First-principles data

Compound, Space group, Case, Theory, Remark, Result, observed
Al2NP, "R3m, No. 160", "(11-20) surface, 5.2 Å thick film", PBEsol+D3(BJ), doubtful: it includes the strain energy of another functional's geometry, surface energy per unit area 1.21 J m-2, -
rock-salt SrTe, -, -, PBEsol, -, polycrystalline shear modulus in the Voigt-Reuss-Hill approximation 21.80 GPa; E_VRH 54.34 GPa; elastic stiffness constant C11 86.43 GPa; elastic stiffness constant C12 10.37 GPa; elastic stiffness constant C44 14.75 GPa; ν_VRH 0.246, -
NaBiSn2O6, R3, -, PBEsol, -, volume 13.0 Å³/atom, -
B6Sr, "Pm-3m, No. 221", -, PBEsol, -, volume 10.4 Å³/atom, -
NV2, "I4_1/amd, No. 141", "(110) surface, 4.2 Å thick film", PBE, doubtful: it includes the strain energy of another functional's geometry, surface energy per unit area 2.78 J m-2, -
PtSeTe, "P3m1, No. 156", "In replacing Pt (In(Pt)), 1 out of 9", PBE, -, electronic density of states near the Fermi level (within about 0.4 eV) 0.285 states/eV per atom, -
Ni4AuCuSn2, R-3m, "Co substituting for Ni (next to 3 Au, 1 Cu, 6 Ni and 4 Sn), 25% Co", LDA, -, electronic density of states near the Fermi level (within about 0.4 eV) 0.737 states/eV per atom, -
CoFe2Mn2, "C2/m, No. 12", "(100) surface, 5.7 Å thick film", r²SCAN, -, net magnetic moment μ 2.97 μB per atom, -
metacinnabar (HgS), -, "(110) surface, 10.4 Å thick film", PBEsol, -, ionization potential 5.51 eV, HgS (phase not stated): ionisation energy 5.9 eV (photoelectric threshold)
CuAl2-type NiZr2, -, -, EAM (force field), -, volume 17.8 Å³/atom, volume 18.32 Å³/atom (diffraction)
2H-Ge, -, "(11-20) surface, 16.2 Å slab, dangling bonds saturated with H", PET-OMAD-S (machine-learned potential), -, excess energy per unit surface area vs. the bulk and free H2 molecules 0.329 J m-2, -
elpasolite Cl6Cs2KSc, -, "(110) surface, 7.8 Å thick film", PET-OMat-S (machine-learned potential), -, surface energy per unit area 0.15 J m-2, -